Benchmark for C2H6AuO2PS2 (P-1)

### Volume
| source | value | notes |
|---|---|---|
| r2SCAN+rVV10 | 12.74 Å³/atom | calculated |
| lab | 13.46 Å³/atom | 193 K, diffraction |